{"formula": "CaBi₂O₆", "sg": "P4₂/mnm, No. 136", "xc": "DFT-HSE06", "theoretical widest band gap in the vicinity of the Fermi level [eV]": 0.948, "theoretical energy of the lowest unoccupied state relative to the highest occupied state [eV]": 0.948}
{"formula": "CdAl2S3Se", "sg": "P1", "case": "neutral Cd-on-Al antisite (site 1 of 2), 35-atom cell", "xc": "DSH", "theoretical widest band gap in the vicinity of the Fermi level [eV]": 3.084, "theoretical energy of the lowest unoccupied state relative to the highest occupied state [eV]": 0.622, "net spin magnetisation per cell [Bohr magnetons]": 1, "highest spin moment of any atom [Bohr magnetons]": 0.323}
{"formula": "Bi2S3", "sg": "P-1", "xc": "DFT-HSE06", "theoretical widest band gap in the vicinity of the Fermi level [eV]": 1.219, "theoretical energy of the lowest unoccupied state relative to the highest occupied state [eV]": 1.219, "measured": "Bi2S3 (orthorhombic, Pnma): band gap 1.25 eV"}
{"formula": "In₄SnO₈", "sg": "C2/m, No. 12", "case": "neutral missing In atom (4-fold site), 26-atom supercell", "xc": "DFT-HSE06", "remark": "doubtful", "theoretical widest band gap in the vicinity of the Fermi level [eV]": 1.867}
{"formula": "cadmium diarsenide", "sg": "I4₁22, No. 98", "xc": "DFT-PBEsol", "theoretical widest band gap in the vicinity of the Fermi level [eV]": 0.278, "theoretical energy of the lowest unoccupied state relative to the highest occupied state [eV]": 0.278, "measured": "band gap 1.0 eV (tetragonal)"}
{"formula": "tausonite (STO)", "case": "Ca dopant on a Sr site, 1-in-8 replacement", "xc": "evGW0@r2SCAN", "remark": "doubtful: the cell's symmetry or starting geometry may have kept it from a lower structure", "theoretical widest band gap in the vicinity of the Fermi level [eV]": 3.149, "theoretical energy of the lowest unoccupied state relative to the highest occupied state [eV]": 3.149, "measured": "undoped SrTiO3 (cubic perovskite, Pm-3m): band gap 3.2 eV"}
{"formula": "Ga₇Te₁₀", "sg": "R32, No. 155", "xc": "DSH", "theoretical widest band gap in the vicinity of the Fermi level [eV]": 1.700, "theoretical energy of the lowest unoccupied state relative to the highest occupied state [eV]": 1.700}
{"formula": "BaIn₂O₄", "sg": "P2₁/m, No. 11", "xc": "DFT (LDA)", "theoretical widest band gap in the vicinity of the Fermi level [eV]": 2.088, "theoretical energy of the lowest unoccupied state relative to the highest occupied state [eV]": 2.088, "measured": "BaIn2O4 (monoclinic, P21/c): band gap 2.8 eV (powder, diffuse reflectance)"}
{"formula": "Ag4TiSe4", "sg": "I-42m", "case": "In substituting for Ti, 1 in 4", "xc": "DFT-HSE06", "theoretical widest band gap in the vicinity of the Fermi level [eV]": 1.438, "theoretical energy of the lowest unoccupied state relative to the highest occupied state [eV]": 0.000}
{"formula": "Ge₁₁Si", "sg": "P4̄m2, No. 115", "case": "neutral Si-on-Ge antisite (site 3 of 6), 24-atom supercell", "xc": "HSEsol", "theoretical widest band gap in the vicinity of the Fermi level [eV]": 0.749, "theoretical energy of the lowest unoccupied state relative to the highest occupied state [eV]": 0.749}
{"formula": "Mn₂FeTaO₆", "sg": "R3, No. 146", "xc": "r2SCANh", "theoretical widest band gap in the vicinity of the Fermi level [eV]": 1.964, "theoretical energy of the lowest unoccupied state relative to the highest occupied state [eV]": 1.964, "highest spin moment of any atom [Bohr magnetons]": 4.334}
{"formula": "CsRbTe", "sg": "P4/nmm, No. 129", "case": "neutral missing Te atom, 24-atom supercell", "xc": "DFT-PBEsol", "theoretical widest band gap in the vicinity of the Fermi level [eV]": 1.356, "theoretical energy of the lowest unoccupied state relative to the highest occupied state [eV]": 0.461}
{"formula": "ilmenite zinc metastannate", "case": "Pb dopant on a Zn site, 1-in-8 replacement", "xc": "DFT-HSE06", "theoretical widest band gap in the vicinity of the Fermi level [eV]": 2.025, "theoretical energy of the lowest unoccupied state relative to the highest occupied state [eV]": 2.025, "measured": "undoped ZnSnO3 (R-3): optical gap 3.7 eV (at an unstated temperature, by optical absorption)"}
{"formula": "Ca4PdO6", "sg": "R-3c", "case": "La substituting for Ca (6-fold site), 1 in 16", "xc": "DFT-PBEsol", "theoretical widest band gap in the vicinity of the Fermi level [eV]": 1.654, "theoretical energy of the lowest unoccupied state relative to the highest occupied state [eV]": 0.000}
{"formula": "AgCd2AlTe4", "sg": "I-42m", "case": "Bi substituting for Te, 1 in 16", "xc": "DFT-HSE06", "theoretical widest band gap in the vicinity of the Fermi level [eV]": 0.638, "theoretical energy of the lowest unoccupied state relative to the highest occupied state [eV]": 0.219, "net spin magnetisation per cell [Bohr magnetons]": 1, "highest spin moment of any atom [Bohr magnetons]": 0.293}
{"formula": "ScInS3", "case": "Y substituting for Sc in a sheet, 1 in 4", "xc": "DFT-HSE06", "theoretical widest band gap in the vicinity of the Fermi level [eV]": 3.095, "theoretical energy of the lowest unoccupied state relative to the highest occupied state [eV]": 3.095}
{"formula": "MgCdSSe", "sg": "P3m1, No. 156", "case": "As dopant on a S site (site 3 of 3), 1-in-9 replacement", "xc": "DFT-HSE06", "theoretical widest band gap in the vicinity of the Fermi level [eV]": 1.038, "theoretical energy of the lowest unoccupied state relative to the highest occupied state [eV]": 1.038, "net spin magnetisation per cell [Bohr magnetons]": 1, "highest spin moment of any atom [Bohr magnetons]": 0.400}
{"formula": "Na5NpO6", "sg": "C2/m", "case": "neutral O vacancy (site 2 of 2), 36-atom cell", "xc": "DFT-HSE06", "remark": "doubtful", "theoretical widest band gap in the vicinity of the Fermi level [eV]": 2.005}
{"formula": "In₂Se₅", "sg": "P1, No. 1", "xc": "r2SCAN+D3(BJ)", "theoretical widest band gap in the vicinity of the Fermi level [eV]": 1.435, "theoretical energy of the lowest unoccupied state relative to the highest occupied state [eV]": 1.435}
{"formula": "Li₂CoGeS₄", "sg": "Pc, No. 7", "case": "neutral S self-interstitial, 32-atom supercell", "xc": "DFT-HSE06", "theoretical widest band gap in the vicinity of the Fermi level [eV]": 2.443, "theoretical energy of the lowest unoccupied state relative to the highest occupied state [eV]": 2.443, "net spin magnetisation per cell [Bohr magnetons]": 10, "highest spin moment of any atom [Bohr magnetons]": 2.543}
{"formula": "2H-CuGaO2", "sg": "P63/mmc", "case": "neutral Ga-on-Cu antisite, 32-atom cell", "xc": "DFT-r2SCAN", "theoretical widest band gap in the vicinity of the Fermi level [eV]": 0.826, "theoretical energy of the lowest unoccupied state relative to the highest occupied state [eV]": 0.826, "measured": "undoped CuGaO2 (delafossite): optical gap 3.6 eV (direct absorption edge)"}
{"formula": "BaLa₂Te₄", "sg": "Cmcm, No. 63", "xc": "revPBE0", "theoretical widest band gap in the vicinity of the Fermi level [eV]": 2.066, "theoretical energy of the lowest unoccupied state relative to the highest occupied state [eV]": 2.066}
{"formula": "InSiTe₃", "sg": "P3̄1m, No. 162", "case": "Lu dopant on an In site, 1-in-6 replacement", "xc": "HISS", "theoretical widest band gap in the vicinity of the Fermi level [eV]": 1.162, "theoretical energy of the lowest unoccupied state relative to the highest occupied state [eV]": 1.162}
{"formula": "B3 beryllium telluride", "case": "S dopant on a Te site, S doping level: 12.5%", "xc": "DFT-PBEsol", "theoretical widest band gap in the vicinity of the Fermi level [eV]": 1.667, "theoretical energy of the lowest unoccupied state relative to the highest occupied state [eV]": 1.667, "measured": "undoped BeTe (zinc blende, F-43m): band gap 2.8 eV (300 K, indirect, optical reflection)"}